Task: estimate the r²SCAN result for BaCuScS3 [Cmcm].
Answer: bulk modulus B_0 65 GPa

Q: What does r2SCAN+rVV10 give for Cs2Se2 (cesium selenide) [Pbam, No. 55]?
A: The bulk modulus B_0 is 18 GPa.

Task: estimate the r²SCAN result for Tb2Ir3Si (terbium iridium silicide) [P6_3/mmc, No. 194].
Answer: bulk modulus B_0 188 GPa

Task: estimate the r²SCAN result for Ni6GaTe2 [Cmmm].
Answer: bulk modulus B_0 112 GPa

Task: estimate the r²SCAN result for post-perovskite CaIrO3.
Answer: bulk modulus B_0 180 GPa
In the lab, it shows a bulk modulus of 181 GPa (single crystal, single-crystal compression to 8 GPa).

Q: What does r2SCAN+U give for BaPb2F6 (barium lead fluoride) [Immm, No. 71]?
A: The bulk modulus B_0 is 71 GPa.

Task: estimate the r²SCAN result for Fe22GaB6 (iron gallium boride) [F-43m, No. 216].
Answer: bulk modulus B_0 184 GPa

Q: What does r²SCAN give for LiCuP2N4 [I-4, No. 82]?
A: The bulk modulus B_0 is 184 GPa.